First-principles data

F6 Ga1 Tl1 (R-3) / GGA-PBEsol / static permittivity: 8
ordered Ga0.25Al0.75N (P-4m2), (100) in-plane biaxial strain of -1% / HSE / calculated band gap: 4.5 eV [lab value: Ga0.25Al0.75N (alloy, wurtzite, P63mc): band gap = 5.25 eV (film, 300 K, deep-UV photoluminescence)]
Na1 S1 Te1 Y1 (R3m) / HSE / volume: 28 Å³ per atom
Al1 Bi1 Ga1 In2 P3 (Cm) / r²SCAN / mean distance from the Bi site to its 4 nearest neighbours: 2.710 Å
O4 Sn1 Zr1 (Cmmm), at 8 GPa / DFT-LDA (remark: without LO-TO splitting) / top optical phonon: 803 cm⁻¹
Al4 Cd1 Sb4 Se1 (R3m) / r²SCAN / lowest optical phonon at the zone centre (negative if imaginary): 32.76 cm⁻¹
MgSc2ZrN4 (I-42m) / PBE0 (remark: without LO-TO splitting) / top optical phonon: 709 cm⁻¹
Al2GeS (I-42d) / PET-MAD-S 1.6 (machine-learned potential) (remark: without LO-TO splitting) / top optical phonon: 403 cm⁻¹
magnesium metastannate (MgSnO3) (P2_1/m), +3% biaxial (001) strain at constant perpendicular cell length / r²SCAN+D3(BJ) / lowest optical phonon at the zone centre (negative if imaginary): 82.97 cm⁻¹
zircon-type BTaO4 / DD-RSH-CAM / calculated band gap: 6.3 eV
Ag1 B1 O4 Zn2 (I-42m) / GGA-PBEsol / hole mass (harmonic mean over directions): 1.422 m_e / shear modulus (Hill average): 44.47 GPa / Young's modulus (Hill average): 122.3 GPa / elastic constant C11: 236.3 GPa / elastic constant C12: 164.3 GPa
Pd2 Si2 Zn1 (C2/m) / GGA-PBEsol / volume: 16 Å³ per atom